DFT results

| crystal | space group | functional | bulk modulus [GPa] | measured |
|---|---|---|---|---|
| Fe$_{3}$Mn$_{3}$Ni$_{2}$Zr$_{4}$ | Amm2 | DFT-r2SCAN | 126 | - |
| AuCZr$_{2}$ | P6$_{3}$/mmc | DFT-r2SCAN | 154 | - |
| Al$_{2}$GaMn | I4/mmm | DFT-r2SCAN | 86 | - |
| MnP-type molybdenum monoarsenide | - | r²SCAN+rVV10 | 186 | - |
| NaWO3 | Pnma | DFT-r2SCAN | 144 | - |
| C$_{2}$MoTi | R$\bar{3}$m | DFT-PBEsol | 321 | - |
| IrLa$_{2}$Te | R$\bar{3}$m | r²SCAN+rVV10 | 70 | - |
| GeSi$_{7}$Ti$_{4}$ | I2$_{1}$2$_{1}$2$_{1}$ | DFT-r2SCAN | 146 | - |
| gadolinium zirconate (Gd$_{2}$Zr$_{2}$O$_{7}$) | Amm2 | DFT-r2SCAN | 179 | Gd2Zr2O7 (Fd-3m): bulk modulus 156 GPa (powder) |
| La3ScNi4 | Pmm2 | DFT-r2SCAN | 59 | - |
| Ba$_{4}$IrO$_{7}$ | C2 | DFT-r2SCAN | 80 | - |
| O$_{6}$Si$_{2}$Ti | C2 | DFT-r2SCAN | 23 | - |
| Br$_{2}$C$_{12}$Pr | C2/m | r²SCAN+rVV10 | 93 | - |
| CoCu$_{4}$I$_{5}$ | P1 | DFT-r2SCAN | 43 | - |
| Ta2W2As | I4/mmm | DFT-r2SCAN | 236 | - |
| BN | R3m | r²SCAN+rVV10 | 395 | BN (F-43m): bulk modulus 377 GPa (synchrotron powder diffraction in a diamond anvil cell to 66 GPa) |
| Bi$_{2}$Ca$_{3}$I$_{2}$Mg | Cc | DFT-r2SCAN | 22 | - |
| AsBi$_{3}$Se$_{3}$ | P2$_{1}$/m | r²SCAN+rVV10 | 30 | - |
| Mg$_{2}$NiY$_{2}$ | I4/mmm | DFT (LDA) | 57 | - |
| CuSCN | P63mc | DFT-r2SCAN | 53 | - |
| GeIrSe | P21/c | DFT-r2SCAN | 148 | - |
| NiO$_{18}$V$_{11}$ | P1 | DFT-r2SCAN | 227 | - |
| Mg11V10O21 | P-3m1 | DFT-r2SCAN | 179 | - |
| Na$_{2}$S$_{4}$TiZn | I$\bar{4}$ | DFT-r2SCAN | 36 | - |
| B$_{7}$Ga$_{24}$N$_{32}$Nb | P1 | DFT-r2SCAN | 195 | - |
| titanium dioxide (TiO$_{2}$) | Pbcn | DFT-r2SCAN | 220 | TiO2 (rutile, P42/mnm): bulk modulus 216 GPa (298 K) |
| Ba$_{2}$CsO$_{6}$Re | P2$_{1}$/c | DFT-r2SCAN | 67 | - |
| GeSi8 | P21/m | r²SCAN+rVV10 | 91 | - |
| Cu2MgGeO4 | C2/m | DFT-r2SCAN | 147 | - |
| BaSb$_{2}$Te$_{4}$Y$_{5}$ | P4/mmm | DFT-r2SCAN | 55 | - |
| SbO$_{2}$(OH)·H$_{2}$O | P2$_{1}$ | r²SCAN+rVV10 | 72 | - |
| GeP$_{4}$SnZn$_{2}$ | I$\bar{4}$ | DFT-r2SCAN | 79 | - |